Computed values

| compound | symmetry | experimental value | method | cell volume per atom [Å³/atom] |
|---|---|---|---|---|
| CeCo2Ge2 | I4/mmm, tetragonal | - | r2SCAN meta-GGA | 16.5 |
| TlCeMgS3 | Pnma, orthorhombic | - | r²SCAN+rVV10 | 24.7 |
| C12H10Cl2HgN4O2 | P2/c, monoclinic | - | r²SCAN+rVV10 | 11.1 |
| CsIn(HPO4)2 | P-1 | - | r2SCAN meta-GGA | 13.2 |
| C10H10BCl2F4Mo | Pmmn, orthorhombic | - | r²SCAN+rVV10 | 10.3 |
| TaMnPt6 | P4/mmm, tetragonal | - | r2SCAN meta-GGA | 15.3 |
| K3TlU2Se6 | C2/m, monoclinic | - | r²SCAN+rVV10 | 30.8 |
| LiGeSbF6 | P3, trigonal | - | r²SCAN+rVV10 | 13.7 |
| Ho5Os4Ge10 | P4/mbm, tetragonal | - | r2SCAN meta-GGA | 19.0 |
| MgMn2Au8 | C2/m, monoclinic | - | r2SCAN meta-GGA | 17.0 |
| KFeAs | P4/nmm, tetragonal | - | r²SCAN+rVV10 | 22.5 |
| C8H24Cl6N2Re | Fm-3m, cubic | volume = 12.67 Å³/atom (diffraction) | r²SCAN+rVV10 | 13.0 |
| Ag2WS4 (silver tetrathiotungstate) | P-42m, tetragonal | - | r²SCAN+rVV10 | 25.9 |
| Ru4RhAl5 | P4/mmm | - | r2SCAN meta-GGA | 13.2 |
| Ni4Rh3B4 | Immm, orthorhombic | - | r2SCAN meta-GGA | 9.6 |
| YAuSi | P63/mmc, hexagonal | YAuSi (P63mc): volume = 20.03 Å³/atom (diffraction) | r2SCAN meta-GGA | 20.7 |